DFT results

We ran LDA on C<sub>4</sub>Br<sub>6</sub> [C2/m] (remark: without LO-TO splitting) and found that its highest-frequency Γ mode without LO–TO splitting is 2230 1/cm.
We ran HSE06 on KTaO3 [Pm-3m] (-1% biaxial strain in the (110) plane) and found that its cell volume per atom is 12.5 A^3/atom. In the lab, unstrained KTaO3 (Pm-3m) shows a volume of 12.69 Å³/atom (298 K, diffraction).
When EuCd [Pnma] is calculated with PBEsol, the ρ<sub>calc</sub> is 7.379 g/cm³, the average nearest-neighbor distance ⟨d<sub>NN</sub>⟩ is 3.162 angstrom, the lattice parameter a is 7.472 angstrom, the lattice constant b is 5.034 angstrom, the unit-cell parameter c is 6.326 angstrom and the mean distance between the cadmium site and the 9 closest atoms is 3.254 angstrom.
When Pb4SnSeTe4 [I4/mmm] is calculated with SevenNet-l3i5 (machine-learned potential), the wavenumber of the lowest-lying optical phonon at the Brillouin zone centre (negative if imaginary) is -84.80 1/cm.
When CoAuAgIn [I-4m2] (at 1.5 GPa) is calculated with PBEsol, the lattice parameter a is 4.525 angstrom, the unit-cell parameter c is 6.199 angstrom, the ρ<sub>calc</sub> is 12.52 g/cm³, the average nearest-neighbor distance ⟨d<sub>NN</sub>⟩ is 2.742 angstrom, the smallest first-neighbour distance of indium is 2.742 angstrom and the distance from In to its farthest first-shell neighbor is 3.199 angstrom.
We ran PBEsol on YPo [P6<sub>3</sub>/mmc] and found that its elastic stiffness c33 is 94.06 GPa, its elastic stiffness c44 is 33.68 GPa, its VRH Poisson's ratio is 0.312, its longitudinal sound velocity v<sub>l</sub> (polycrystalline) is 3.366 km/s, its transverse sound velocity v<sub>t</sub> of the polycrystalline aggregate is 1.761 km/s and its Debye temperature from elastic constants is 187.4 K.
We ran SevenNet-l3i5 (machine-learned potential) on FeCo<sub>4</sub>Zn<sub>5</sub> [P4/mmm] (remark: doubtful: it relaxed to a cell whose proportions differ from the given one's by over 8%) and found that its elastic stiffness c44 is 88.50 GPa, its VRH Poisson's ratio is 0.339, its longitudinal sound velocity v<sub>l</sub> (polycrystalline) is 5.069 km/s, its transverse sound velocity v<sub>t</sub> of the polycrystalline aggregate is 2.502 km/s and its Debye temperature from elastic constants is 361.9 K.
We ran PBEsol on SrLaPt2P2 [P-3m1] and found that its K<sub>0</sub> is 107 GPa.
We ran HSE06+D3(BJ) on C14H12N2O4 [P-1] (at 3 GPa) and found that its calculated energy band gap is 3.39 eV.
When FeCu<sub>2</sub>Al<sub>4</sub> [R3m] (R3m order with 75% unlike pairs) is calculated with PBEsol, the cell volume per atom is 13.6 A^3/atom.
We ran HSE06+D3(BJ) on RuBi4Br2 [I4/m] (+3% biaxial strain in the (110) plane, other dimensions held) and found that its calculated minimum direct band gap is 1.530 eV.
When TiS [P-6m2] is calculated with vdW-DF-cx, the DOS within ~0.2 eV of E<sub>F</sub> is 0.190 states/eV per atom, the average electron speed at the Fermi level is 2.225 10⁵ m/s, the polycrystalline shear modulus in the Voigt-Reuss-Hill approximation is 107.5 GPa, the aggregate Young's modulus Y (VRH) is 261.0 GPa, the elastic stiffness c11 is 239.5 GPa and the elastic stiffness c12 is 86.43 GPa.